## chalcopyrite CdSiAs2 (I-42d), on the r2SCAN structure
QSGW with the vertex results
theoretical bandgap: 1.56 eV
measured: band gap 1.6 eV

## hcp Y (P63/mmc)
vdW-DF2 results
Y spin moment: 0.00 μB

## cubic perovskite KMnF3 (Pm-3m)
LAK results
formation energy per atom: -3.17 eV/atom

## L21 Ni2TiGa
r²SCANh results
formation energy per atom: -0.58 eV/atom
measured: formation enthalpy -170 kJ/mol (give or take 0.023, by high-temperature direct reaction calorimetry)

## Li2ZrF6 (P-31m)
PBEsol, harmonic, on the crystal relaxed again in that results
highest Γ phonon frequency (with NAC): 620 cm⁻¹

## K2Sn2S5 (C2/c)
vdW-DF-cx results
unit-cell parameter a: 11.040 Å
lattice parameter b: 7.752 Å
unit-cell parameter c: 11.597 Å
β: 108.02 degrees

## Li2PbGeS4 (I-42m)
HSE06 hybrid DFT results
unit-cell parameter a: 6.513 Å
unit-cell parameter c: 7.857 Å
measured: a = 6.522, c = 7.76 Å (tetragonal, 173 K)

## Ni3V2O8 (Cmce)
LAK results
bulk modulus K: 140 GPa
measured: bulk modulus 139 GPa (kagome staircase, orthorhombic, 298 K, third-order Birch-Murnaghan fit, hydrostatic data up to 7.6 GPa, synchrotron powder XRD)

## cubic BaZrO3
r²SCAN+D3 results
highest Γ phonon frequency (with NAC): 701 cm⁻¹

## DyFeO3 (Pnma)
revPBE+D3 results
remark: in its own antiferromagnetic order; 4f moments left out
total magnetic moment per atom: 0.00 μB/atom

## C15 ScCo2
rVV10 results
volume: 13.7 Å³ per atom
measured: volume 13.63 Å³/atom (diffraction)

## CrAs (Pnma)
r²SCANh results
remark: in its own antiferromagnetic order
total magnetic moment per atom: 0.00 μB/atom
measured: CrAs (zincblende, F-43m): saturation moment per atom 1.5 μB (film, 300 K, epitaxial on GaAs(001), field in plane, SQUID magnetometry)